DFT results

Q: What does DFT-r2SCAN give for MoLuN3 (Cmcm) (remark: without LO-TO splitting)?
A: The highest-frequency Γ mode without LO–TO splitting is 936 cm^-1.

Q: What does DD-RSH-CAM give for silver cadmium iodide (P-42m)?
A: The calculated E_g (direct) is 3.866 eV.

Experiment gives unstrained SnS2 (4-layer polytype, P63mc) a band gap of 2.22 eV (optical absorption).
Task: estimate the DFT (LDA) result for 4H-tin disulfide (-1.2% strain applied along the [11-20] axis).
Answer: calculated band gap 1.07 eV

Q: What does MACE-MPA-0+D3(BJ) (machine-learned potential) give for ZrHfPbBaO6 (Cm)?
A: The G_VRH is 37.39 GPa, the Young's modulus E in the Hill approximation is 103.1 GPa, the maximum phonon frequency at Γ (simulation cell) is 763.3 cm^-1, the mixing enthalpy with respect to Imm2 BaPbHf2O6 and Imm2 BaPbZr2O6 is 0.247 meV atom⁻¹, the ν_H is 0.379 and the polycrystalline longitudinal elastic wave velocity v_l is 4.865 km/s.

Task: estimate the DFT-HSE06 result for PdPtTi2 (Cmmm).
Answer: electronic density of states near the Fermi level (within about 0.2 eV) 0.846 states/eV per atom and mean carrier speed at the Fermi energy 4.410 10⁵ m/s

Task: estimate the MACE-MPA-0 (machine-learned potential) result for CaCs2Cl2I2 (I4/mmm) (uniaxially strained by +3% along [100], zero transverse strain).
Answer: E(ε) − E(0) 3.504 meV atom⁻¹ and uniaxial stress σ (positive in tension) 0.840 GPa

Task: estimate the MACE-MPA-0 (machine-learned potential) result for Ir7Hf (Fm-3m).
Answer: G_VRH 180.3 GPa, Young's modulus E in the Hill approximation 458.1 GPa, second-order elastic constant C11 519.2 GPa, second-order elastic constant C12 238.8 GPa, second-order elastic constant C44 213.4 GPa and ν_H 0.270

Q: What does DFT-PBEsol give for Cd5SeTe4 (R3m)?
A: The lowest zone-center optical phonon frequency (negative if imaginary) is 20.91 cm^-1.